DFT results

OF2 in Pnma / rev-vdW-DF2 / heat of formation -0.1 eV/atom
ordered Hf0.5Ti0.5ZrO in No. 1, at 3 GPa / HSE03 / calculated VBM–CBM gap 0.0 eV
intermetallic NbRu2Ni in No. 123, -1.2% biaxial strain in the (100) plane / r2SCAN / lattice parameter c 3.678 Å / calculated density 10.84 g cm⁻³ / avg. NN distance rNN 2.642 Å / minimum first-shell distance around Ru 2.642 Å / maximum distance from Ru to its first-shell neighbors 2.714 Å / perpendicular strain ε⊥ along the (100) normal 1.180 %
AlN in Fm-3m, -2% uniaxial strain along [110] / r2SCAN (remark: doubtful) / effective mass of electrons 0.37 m_e
lead hafnium sulfide (Pb2HfS4) in No. 55 / r2SCAN / heat of formation -1.2 eV/atom
RuPtP in F-43m / r2SCAN / calculated VBM–CBM gap 0.0 eV
Ga2SeS in P2/m, -1% uniaxial strain along [010] / PBEsol / atomic volume 21 Å³/atom
nickel trichloride in No. 167 / PBEsol+DMFT / maximum PM-phase persistent d-shell moment 0.691 Bohr magnetons / max. instantaneous d moment 1.393 Bohr magnetons / mass enhancement factor 2.341
intermetallic VMnIrAu in No. 47 / LDA (remark: doubtful) / atomic volume 13 Å³/atom
sulphur in No. 154, +0.5% uniaxial strain along [0001] / PET-OMat-S+D3(BJ) (machine-learned potential) / atomic volume 23 Å³/atom [expt.: unstrained S (Fddd): volume 25.32 Å³/atom (diffraction)]
Co3Ni2AgIn2 in R3m / r²SCAN+rVV10 / total magnetic moment per atom 0.8 Bohr magnetons per atom
Ge8SiC7 in P3m1, at 0.5 GPa / r²SCAN+rVV10 / volumetric strain -0.896 %